First-principles data

Compound  Symmetry  Case  Theory  Remark  Result  measured
3R-CuLaO2  -  -  MACE-MPA-0 (machine-learned potential)  -  V/N 18.4 A^3/atom  volume 18.10 Å³/atom (diffraction)
Ga2In4NSb5  P3m1  -  GGA-PBEsol  -  N(E) within ~0.4 eV of E_F 0.146 states/eV per atom  -
GeSi5  Pmma  uniaxial strain ∥ [010]: -1.6%  r²SCAN  -  a-axis length 11.63 Å; unit-cell parameter b 3.810 Å; unit-cell edge length c 5.498 Å; mass per unit volume 2.905 g cm⁻³; average distance from each atom to its closest neighbor 2.353 Å; shortest center-to-vertex distance in the Si coordination polyhedron 2.346 Å  -
H4Li2Pt  I4/mmm  -  GGA-PBE  -  V/N 9.6 A^3/atom  -
SrCa3Si8  C222  -1.2% uniaxial strain along [010]  PBE+SOC  -  calculated bandgap 0.00 eV  -
Al2GaN3  C222  -  WC  -  calculated bandgap 3.27 eV  Al2GaN3 (alloy, P63mc): band gap 4.87 eV (film, optical transmittance and reflectance)
Ag4Cu5SbSn2  Cm  -  GGA-PBEsol  -  N(E) within ~0.4 eV of E_F 0.288 states/eV per atom  -
BiKO2  R-3m  -  DFT-LDA  without LO-TO splitting  highest-frequency Γ mode without LO–TO splitting 410 1/cm  -
CCrNZr  Cm  -  MACE-MPA-0 (machine-learned potential)  -  V/N 10.3 A^3/atom  -
beta-N4Si3  -  -  HSE06+D3(BJ)  -  calculated bandgap 5.74 eV  N4Si3 (amorphous): band gap 5.0 eV (approximate value)
KLaO6Ti2  P4/mmm  +3.6% [100]/[001] shear strain  WC  -  CBM effective mass 0.61 m_e  -
CSi5  P-6m2  -  GFN1-xTB (tight binding)  -  V/N 18.3 A^3/atom  -